DFT results

HSE06 gives cubic CeOS (#216) a computed band gap of 2.33 eV.
GLLB-SC predicts that tetragonal ordered Ga0.5Sc0.5N (#115) has a computed band gap of 3.55 eV.
PBE0@PBE predicts that rock-salt lead telluride has a computed band gap of 1.67 eV. Experiment gives it a band gap of 0.32 eV (298 K).
PBEsol gives orthorhombic NiPdCoSi6 (#44) (-0.8% uniaxial strain along [010]) a computed band gap of 0.00 eV.
HSE06@PBE predicts that orthorhombic calcium disilicide (#62) has a computed band gap of 0.53 eV. In experiments on CaSi2 (Cc type, tetragonal), the band gap is 0 eV (a metal, no gap).
r2SCAN predicts that rhombohedral AlInO3 (#155) has a computed band gap of 3.24 eV.
r2SCAN predicts that monoclinic Ga6P2As3Sb (#8) has a computed band gap of 0.56 eV.
PBE0@PBE predicts that Ga2AlN3 (P3m1) (P3m1 order with 33% unlike pairs) has a computed band gap of 4.42 eV. Experimentally, Ga2AlN3 (alloy, P63mc) has a band gap of 4.09 eV (film, photoluminescence peak).
PBE predicts that monoclinic ordered Mg0.5Zn0.5WO4 (#3) (at 12 GPa) has a computed band gap of 3.16 eV.
HSE06@PBE predicts that hexagonal BeLiAs (#194) (on the lattice of LiBeSb) has a computed band gap of 2.09 eV.
PBE predicts that cubic SnTiSrBaO6 (#216) has a computed band gap of 3.13 eV.
HSE06@PBE gives orthorhombic AlB2N3 (#38) (at 1 GPa) a computed band gap of 4.58 eV.
WC gives monoclinic Ta3Ge4Si2 (#5) a computed band gap of 0.00 eV.
PBE0 gives tetragonal AlIn2SbAs2 (#119) (-3% biaxial strain in the (001) plane, other dimensions held) a computed band gap of 1.31 eV.
PBE gives tetragonal Ti5PbBa4O15 (#123) (+1.5% biaxial strain in the (001) plane) a computed band gap of 1.73 eV.
r2SCAN gives BaCuPbO4 (I4mm) a computed band gap of 0.00 eV.
HSE06@PBE predicts that monoclinic Sn2OF5 (#12) has a computed band gap of 2.90 eV.
HSE06 predicts that silicon has a computed band gap of 1.28 eV. Experimentally, it has a band gap of 1.1 eV (crystalline).
r2SCAN predicts that elpasolite cesium sodium lanthanum chloride has a computed band gap of 5.41 eV.
PBE0@PBE predicts that InAl3B2N6 (Cm) (on the lattice of GaAl3B2N6) has a computed band gap of 3.31 eV.
r2SCAN predicts that tetragonal iron(II) fluoride (#136) has a computed band gap of 1.22 eV.
PBE gives orthorhombic PtCoFe2 (#65) (on the lattice of Fe2CoNi) a computed band gap of 0.00 eV.
HSE06@PBE predicts that tetragonal Sn3Sr2BaO9 (#123) has a computed band gap of 2.87 eV.
GFN1-xTB (tight binding) predicts that wurtzite SiGe (P63mc) (-0.8% biaxial strain in the (0001) plane) has a computed band gap of 0.48 eV. Experiment gives Si0.5Ge0.5 (alloy, amorphous) an optical gap of 1.43 eV (film, hydrogenated a-Si,Ge:H, about 50 at.% Ge, magnetron sputtered, Tauc plot).
HSE06@PBE gives monoclinic Al2GaAs3 (#9) a computed band gap of 2.08 eV.
PBEsol gives pyrite-type magnesium ditelluride (+1.5% biaxial strain in the (111) plane, other dimensions held) a computed band gap of 1.13 eV.
r2SCAN predicts that orthorhombic Sn2CuCo (#31) has a computed band gap of 0.00 eV.
WC gives tetragonal SnCdTl2Te4 (#121) a computed band gap of 0.33 eV.
GLLB-SC gives Sc2Ge2Te5 (P-3m1) (-1% biaxial strain in the (11-20) plane) a computed band gap of 1.14 eV.
r2SCAN+D3(BJ) gives hexagonal SnZnSeTe (#187) a computed band gap of 0.53 eV.
PBE gives a sheet of PdTaNbS6 (+6% uniaxial strain along a shortest lattice vector, other dimensions held) a computed band gap of 0.00 eV.
LDA predicts that rhombohedral ordered GaP0.2As0.8 (#160) has a computed band gap of 0.44 eV. As measured, GaP0.2As0.8 (alloy, F-43m) has a band gap of 1.62 eV (300 K).